First-principles data

KIr₂O₄ (Pmmn) was studied in r2SCAN, where its E_form equals -1.03 eV/atom. Within r2SCAN, V₉N₄ (R3̄m) is found to have an E_form of -0.99 eV/atom. Measurements on MgPt (P213) find a formation enthalpy of -157 kJ/mol (give or take 0.022, at 298 K, by solution calorimetry). MgPt (P4/mmm) was studied in r2SCAN-L, where its E_form equals -0.89 eV/atom. Zr9N11 (P2/m) was studied in r2SCAN, where its E_form equals -1.76 eV/atom. Sr3N2H4 (C2/m) was studied in r2SCAN, where its E_form equals -0.73 eV/atom. Hf₁₂HgTl₂Pb₄B₆Bi₃ (P6̄m2) was studied in r2SCAN+rVV10, where its E_form equals -0.50 eV/atom. Within r2SCAN, Li₄Mg₉Ta₂O₁₆ (R3̄m) is found to have an E_form of -2.85 eV/atom. Within r2SCANh, KAcTe2 (R-3m) is found to have an E_form of -1.85 eV/atom. InAlO3 (P63/mmc) was studied in r2SCAN, where its E_form equals -2.55 eV/atom. PdAu₃Re₄N₈ (P6₃/mmc) was studied in PBEsol, where its E_form equals -0.12 eV/atom. ScAlO₃ (P6₃/mmc) was studied in HSE06, where its E_form equals -3.42 eV/atom. Within r2SCAN, ZnSc2Ga2O7 (P-6m2) is found to have an E_form of -2.74 eV/atom.